Mo₄AlB₃ (space group I4/mcm) was studied in GGA-PBE, where its formation energy equals -0.36 eV per atom.

Mn3Co6Ge2As (space group Immm) was studied in r²SCAN, where its formation energy equals -0.26 eV per atom.

Cs₃As (space group Im-3) was studied in r2SCAN+rVV10, where its formation energy equals -0.25 eV per atom.

CoFe₂TiO₆ (space group R3) was studied in r2SCAN+U, where its formation energy equals -2.07 eV per atom.

Within r2SCAN+rVV10, scheelite LaNbO₄ is found to have a formation energy of -3.47 eV per atom.

NaLi₃N₄ (space group Cmmm) (spin-unpolarized) was studied in r²SCAN, where its formation energy equals -0.30 eV per atom.

Within r²SCAN, AgCd2GaTe4 (space group I-42m) is found to have a formation energy of -0.45 eV per atom.

Within GGA-PBE, Cs₂OsO₂Cl₄ (space group C2/m) is found to have a formation energy of -1.35 eV per atom.

Within r²SCAN, ZnAl₂S₄ (space group I-42m) is found to have a formation energy of -1.19 eV per atom.

Within r2SCAN+U+rVV10, Cs₃Fe₂Cl₉ (space group C2/m) is found to have a formation energy of -1.61 eV per atom.

Li4BeP2 (space group P-4m2) was studied in LAK, where its formation energy equals -0.53 eV per atom.

Within r²SCAN, Tl2AgSbSe4 (space group R3m) is found to have a formation energy of -0.30 eV per atom.

LaMnPdSi₂ (space group I-4m2) was studied in r²SCAN, where its formation energy equals -0.82 eV per atom.

Within r²SCAN, ThPb (space group P63/mmc) is found to have a formation energy of -0.40 eV per atom.

Within r2SCAN+D4, CdZnAsBr₇ (space group P6₃mc) is found to have a formation energy of -0.69 eV per atom.

Gd₃NCl₆ (space group Cm) was studied in r2SCAN+rVV10, where its formation energy equals -2.50 eV per atom.

Within r²SCAN, antiperovskite Ca₃SbN is found to have a formation energy of -1.30 eV per atom.

B2 AuCd (space group Pm-3m) was studied in r²SCAN, where its formation energy equals -0.21 eV per atom. Experiment gives AuCd (Pm-3m) a formation enthalpy of -37.8 kJ/mol.

Within r²SCAN, Bi2Si2O7 (space group P21/m) is found to have a formation energy of -2.25 eV per atom.

Within r2SCAN+rVV10, NaGe2VO6 (space group C2/c) is found to have a formation energy of -2.14 eV per atom.

RhBC₃N₃ (space group C2/m) (spin-unpolarized) was studied in r²SCAN, where its formation energy equals 0.17 eV per atom.

Within r²SCAN, KVN2 (space group Cmce) is found to have a formation energy of -0.93 eV per atom.

Cs₈S₃ (space group Pm-3m) was studied in GGA-PBE, where its formation energy equals -0.78 eV per atom.

Within r²SCAN, colquiriite-type LiCaFeF₆ is found to have a formation energy of -3.29 eV per atom.